| Formula | Space group | Theory | Result | lab value |
|---|---|---|---|---|
| tetragonal MnY2BaS5 | I4/mcm, #140 | r2SCAN | elastic constant (C11) 107 GPa; elastic constant (C12) 54.7 GPa; elastic constant (C13) 39.9 GPa; elastic constant (C33) 124 GPa; elastic constant (C44) 31.5 GPa; elastic constant (C66) 41.5 GPa | - |
| orthorhombic AlCu4Ti | Cmmm, #65 | r2SCAN | elastic constant (C44) 101 GPa; elastic constant (C55) 14.7 GPa; elastic constant (C66) 101 GPa | - |
| caesium silver bismuth chloride double perovskite | Fm-3m, #225 | r2SCAN+rVV10 | elastic constant (C11) 54.2 GPa; elastic constant (C12) 20.2 GPa; elastic constant (C44) 9.2 GPa | C11 = 42.8 GPa (single crystal, 293 K, Brillouin light scattering), C12 = 21.2 GPa (single crystal, 293 K, Brillouin light scattering), C44 = 8.6 GPa (give or take 1, at 293 K, by Brillouin light scattering, on a single crystal) |
| monoclinic ordered Ba3Sb0.5P1.5 | P2_1/m, #11 | r2SCAN+rVV10 | elastic constant (C44) 13.5 GPa; elastic constant (C55) 9.8 GPa; elastic constant (C66) 11.1 GPa; elastic constant (C15) 1.0 GPa; elastic constant (C25) -0.7 GPa; elastic constant (C35) -4.8 GPa | - |